First-principles data

Crystal  Space group  System  Method  Remark  Result  measured
Sn4GeC3  P-43m  -  DFT-r2SCAN  -  shear modulus (VRH average) 63.58 GPa; VRH Young's modulus 158.1 GPa; maximum zone-centre phonon frequency ω_max of the modelled cell 525.6 cm⁻¹; enthalpy of mixing ΔH_mix from the F-43m end members SnGe and SnC 230.1 meV per atom  -
ordered Sn0.5Si0.25Ge0.25O2  Immm  -  DFT-r2SCAN  -  lattice parameter along the a axis 6.002 angstrom; b-axis length 6.352 angstrom; unit-cell parameter c 6.481 angstrom  -
ordered Cd0.5Zn0.5Se (11-20) surface  P3m1  8.4 Å film  DFT-PBEsol  -  valence band maximum below the vacuum level 5.88 eV  -
1T-PtSSe  -  two-dimensional structure, 1 layer  PBE+D3(BJ)  -  cleavage energy Ecl 0.64 J/m2  -
FeRh  -  (110) film, about 8 Å thick, with Ti for the outermost Fe  DFT-PBEsol  -  net magnetization 0.88 μB per atom  -
ZrTiSi4  P21/m  (010) surface, 7.3 Å film  DFT-PBEsol  -  work function Φ 4.41 eV  -
ordered GaP0.5Sb0.5  P3m1  tellurium dopant on an antimony site, 1 in 9  DFT-PBE  doubtful  density of states N(E) averaged over approximately EF ± 0.4 eV 0.123 states/eV per atom  -
ordered Zn0.6Cd0.4S0.6Se0.4  Cm  -  revPBE+D3(BJ)  -  computed bandgap 1.24 eV  -
SbVTe3Se  -  two-dimensional structure  DFT-PBE  doubtful  work function Φ 4.97 eV  -
MnLi2N2  P-3m1  neutral manganese vacancy, 45-atom cell  PBEsol+U  -  cell spin magnetic moment 20 μ_B; largest atomic spin magnetic moment 3.271 μ_B  -
α-SnO  P4/nmm  -  DFT-PBEsol  doubtful: it includes the strain energy of another functional's geometry  E_form -1.31 eV atom⁻¹  formation enthalpy -285.8 kJ/mol (298 K, Barin thermochemical tables)
Ni5Pt4Fe2Mn  P4mm  -  DFT-PBEsol  -  E_form -0.15 eV atom⁻¹  -
Cu (111) surface  -  8.3 Å film  DFT-PBE  -  work function Φ 4.77 eV  work function 4.86 eV (single crystal, (111) face, photoelectric)
Rh (111) surface  -  6.6 Å film  vdW-DF-C09  -  density of states N(E) averaged over approximately EF ± 0.2 eV 1.698 states/eV per atom  -
ZnMnS2 (110) surface  P4/mmm  9.8 Å film  DFT (LDA)  -  density of states N(E) averaged over approximately EF ± 0.2 eV 0.446 states/eV per atom; spin polarization near EF -31.11 %; largest atomic spin magnetic moment 3.721 μ_B  -
Ga6AsP3Sb2  P1  -  DFT-PBEsol  -  E_form -0.26 eV atom⁻¹  -